Simulation summary

Task: estimate the HSE06@PBE result for NaLiClI in R3m (pressure: 0.5 GPa).
Answer: calculated E<sub>g</sub>^dir 4.191 eV

As measured, C (diamond, Fd-3m) has a smallest direct gap of 7.02 eV (single crystal, 295 K, type IIb, optical).
Task: estimate the SCC-DFTB (tight binding) result for hexagonal diamond (carbon).
Answer: calculated E<sub>g</sub>^dir 6.644 eV

Task: estimate the mBJ result for orthorhombic tantalum(V) nitride.
Answer: calculated E<sub>g</sub>^dir 2.369 eV

Q: What does B3LYP give for HfTiZr2O8 in I-42m (+1.5% biaxial strain in the (001) plane)?
A: The calculated E<sub>g</sub>^dir is 5.416 eV.

Q: What does RPBE give for Sr<sub>2</sub>HfSnO<sub>6</sub> in P4/m (pressure: 4 GPa)?
A: The calculated E<sub>g</sub>^dir is 3.797 eV.

Task: estimate the WC result for YAlO<sub>3</sub> (yttrium orthoaluminate) in R32 (uniaxial [1-100] strain of -1.2%).
Answer: calculated E<sub>g</sub>^dir 4.345 eV

Q: What does HSEsol give for a sheet of Pt2ZrTiS8?
A: The calculated E<sub>g</sub>^dir is 1.367 eV.

When Cs2SnBrI5 (alloy, Fm-3m) is measured, the optical gap is 1.38 eV (film, UV-vis-NIR absorption edge).
Q: What does PBE+D3 give for Cs<sub>2</sub>SnBrI<sub>5</sub> in I4mm ((001)-plane biaxial strain: +2.4%) (remark: doubtful: the gap is so narrow that the bands may be crossed or inverted)?
A: The calculated E<sub>g</sub>^dir is 0.112 eV.